| crystal | space group | system | theory | remark | highest optical phonon frequency at Γ [cm⁻¹] | experiment |
|---|---|---|---|---|---|---|
| FeCo2Mn2 | I4/mmm | - | MACE-MPA-0 (machine-learned potential) | without LO-TO splitting | 232 | - |
| InAlPAs | R3m | - | PBEsol | without LO-TO splitting | 414 | - |
| GaAlPSb | P3m1 | - | LDA | without LO-TO splitting | 385 | - |
| VS2 | - | freestanding sheet | PBE | without LO-TO splitting | 423 | - |
| CoAgCu2 | R3m | - | EAM (force field) | without LO-TO splitting | 260 | - |
| CdHgSeTe | P3m1 | - | PBE | without LO-TO splitting | 150 | - |
| cinnabar-type HgSe | P3_121 | - | PBEsol | without LO-TO splitting | 210 | HgSe (F-43m): highest zone-centre phonon 132 cm⁻¹ (far-infrared reflectivity) |
| Pt2Pd2GeNi | Pmmm | - | SevenNet-l3i5 (machine-learned potential) | without LO-TO splitting | 253 | - |
| NbCoTe2 | - | sheet, -1% biaxial strain in its plane | PBEsol | without LO-TO splitting | 305 | - |
| LiCuHgI4 | P222 | - | MACE-MPA-0 (machine-learned potential) | without LO-TO splitting | 257 | - |
| IrO2 | Pa-3 | +1% biaxial strain in the (111) plane | PET-OMat-S (machine-learned potential) | without LO-TO splitting | 661 | unstrained IrO2 (rutile, P42/mnm): highest zone-centre phonon 752 cm⁻¹ (A1g, highest of Raman-active modes only, Raman scattering) |
| Ag3PS4 | I-42m | - | BLYP+D3(BJ) | without LO-TO splitting | 472 | - |
| AgAlS2 | P3m1 | +2% uniaxial strain along [1-100] | r2SCAN | without LO-TO splitting | 439 | - |
| Cu3TeS3Cl | R3m | -1.6% biaxial strain in the (0001) plane | SevenNet-0 (machine-learned potential) | without LO-TO splitting | 325 | unstrained Cu3TeS3Cl (R3m): highest zone-centre phonon 359 cm⁻¹ (powder, Raman) |
| Mg6CdZnO8 | C2/m | - | MACE-MPA-0 (machine-learned potential) | without LO-TO splitting | 577 | - |
| ZrNbTi2O8 | C222 | - | PET-OMat-S (machine-learned potential) | without LO-TO splitting | 773 | - |